First-principles data

At the r2SCAN level, Ni4Be2GeSi (No. 123) shows a ρ_calc of 7.23 g/cc, a ΔE vs. competing phases of 42 meV/atom, an energy of cohesion of 4.74 eV/atom and a density of states at the Fermi energy of 0.42 per eV per atom.
As measured, Sn2S3 (Pnma) has a volume of 23.34 Å³/atom (diffraction). At the r2SCAN+rVV10 level, ditin trisulfide (No. 166) shows an average volume per atom of 23.1 Å3/atom.
According to r2SCAN, ScGa (No. 63) (remark: the magnetic order is undecided) has a magnetization M of 0.10 μ_B/atom.
At the r2SCAN level, Zr2BeSi2As2 (No. 115) (spin-orbit: if heavy) shows a ρ(300 K) for 8 nm × 8 nm wire (r2SCAN, SOC-corrected where applicable) of 65.1 μΩ-cm.